Computed values

With MS1, we obtain for the V-Fe-Co-Ga compound VFeCoGa (F-43m, No. 216) (+0.8% uniaxial strain along [001]) a net moment of 0.25 μB/atom.
With r²SCAN, we obtain for the Zr-Cr-Pt compound ZrCrPt6 (P4/mmm, No. 123) a net moment of 0.42 μB/atom.
Calculations on the Fe-Pt-Pd compound Fe3Pt2Pd (Imma, No. 74) (spins alternating (110) planes) with r²SCAN yield a net moment of 0.00 μB/atom.
Calculations on SrNi3O4 (Pm-3n) (on the lattice of CaNi3O4) with GGA-PBEsol yield a net moment of 0.00 μB/atom.
Calculations on the Fe-Co-Al compound Fe3CoAl4 (P4/mmm, No. 123) with WC yield a net moment of 0.23 μB/atom.
With LDA, we obtain for SrPtNi4 (P-6m2) a net moment of 0.17 μB/atom.
Calculations on the Co-Cu compound Co2Cu7 (P-31m, No. 162) (on the lattice of Co2Pt7) with GGA-PBEsol yield a net moment of 0.38 μB/atom.
With r²SCAN, we obtain for DyCuOSe (P4/nmm) (-2.25% biaxial strain in the (100) plane) a net moment of 1.25 μB/atom.
Calculations on CrKCs2BrCl5 (I4mm, No. 107) with BLYP yield a net moment of 0.30 μB/atom.
With GGA-PBEsol, we obtain for Ba2ScRuO6 (Fm-3m) (remark: not the ground state) a net moment of 0.28 μB/atom.
With r²SCAN, we obtain for the potassium gadolinium telluride KGdTe2 (R-3m, No. 166) a net moment of 1.75 μB/atom.
Calculations on Sc4RuCo (P4/mmm) (+0.5% biaxial strain in the (001) plane) with GGA-PBEsol yield a net moment of 0.10 μB/atom.
With r²SCAN, we obtain for ordered GdTa0.5Nb0.5O4 (P2, No. 3) a net moment of 1.17 μB/atom.
With GGA-PBEsol, we obtain for H4FeO2Cl2 (C2/m) (-1.5% uniaxial strain along [001]) a net moment of 0.44 μB/atom. Experimentally, unstrained H4FeO2Cl2 (C2/m) has a saturation moment per atom of 0.4722 μB (in a saturating field, 4 K, static-field magnetization).
With r²SCAN, we obtain for MnCoSi (P-62m) a net moment of 1.29 μB/atom.
With r²SCAN, we obtain for the Co-Ir compound Co5Ir (P4/mmm, No. 123) a net moment of 1.67 μB/atom.